DFT results

| Compound | Space group | System | Functional | Remark | Result | lab value |
|---|---|---|---|---|---|---|
| CaCu5-type LaNi5 | - | under biaxial strain of +1% in the (0001) plane | GGA-PBE | - | density of states within about 0.2 eV of the Fermi level 1.097 states/eV per atom; spin polarisation near the Fermi level -14.13 %; largest spin moment on one atom 0.238 μB | - |
| monoclinic Cs6Cr2O5 | Cm | uniaxial [100] strain of -0.5% | GGA-PBE | - | longest distance from Cr to its first shell of neighbours 1.853 Å; mean transverse strain 0.216 % | - |
| PbGa2O4 | Ama2 | - | GGA-PBE | doubtful: it includes the strain energy of another functional's geometry | energy of formation -1.61 eV per atom | - |
| GeTi2O6 | C2 | - | MACE-MPA-0 (machine-learned potential) | without LO-TO splitting | top optical phonon 882 cm⁻¹ | - |
| Hf2ZrTiO8 | P2 | -2% biaxial strain in the (001) plane | PET-MAD-S 1.6 (machine-learned potential) | - | energy relative to the unstrained cell 8.968 meV/atom; mean in-plane stress, positive in tension -5.268 GPa | - |
| monoclinic ordered Sb2Se1.5Te1.5 | P2/m | - | PET-OMAD-S+D3(BJ) (machine-learned potential) | - | bulk modulus 49 GPa | - |
| Si7C6Ge | Imm2 | +0.8% uniaxial strain along [001] | GGA-PBE | - | longest distance from C to its first shell of neighbours 1.988 Å; mean transverse strain -0.227 % | - |
| hexagonal Co2AlNi | P-6m2 | - | EAM (force field) | doubtful: it relaxed to a cell whose proportions differ from the given one's by over 8% | elastic constant C44 36.52 GPa; Poisson's ratio (Hill average) 0.338; longitudinal speed of sound in a polycrystal 5.071 km/s; transverse speed of sound in a polycrystal 2.510 km/s; elastic Debye temperature 364.8 K | - |
| trigonal ordered W0.5Mo0.5N | P-3m1 | under biaxial strain of -1% in the (0001) plane | GGA-PBEsol | - | volume 9.8 Å³ per atom | - |
| SnHgSe2 | - | nanosheet | GGA-PBEsol | doubtful: it includes the strain energy of another functional's geometry | energy of formation -0.18 eV per atom | - |
| trigonal CsTlHfF6 | P3m1 | - | GGA-PBEsol | - | hole mass (harmonic mean over directions) 2.648 m_e | - |
| orthorhombic TiGeO4 | Cmmm | - | GGA-PBE | - | elastic Debye temperature 736.6 K | - |
| t-ZrO2 | - | uniaxial ε_[110] = +3%, ε_⊥ = 0 | MACE-MPA-0 (machine-learned potential) | - | energy relative to the unstrained cell 13.35 meV/atom; uniaxial stress, positive in tension 11.89 GPa | - |
| rhombohedral ordered GaP0.6As0.4 | R3m | under biaxial strain of -2.25% in the (0001) plane | GGA-PBE | - | energy relative to the unstrained cell 12.55 meV/atom; mean in-plane stress, positive in tension -4.099 GPa | - |
| trigonal SnO2 | P3_221 | - | PET-MAD-S 1.6 (machine-learned potential) | - | volume 16.8 Å³ per atom | SnO2 (P42/mnm): volume = 11.92 Å³/atom (diffraction) |
| gaspéite (NiCO3) | - | +1% biaxial (0001) strain at constant perpendicular cell length | mBJ | - | calculated smallest direct gap 5.320 eV | - |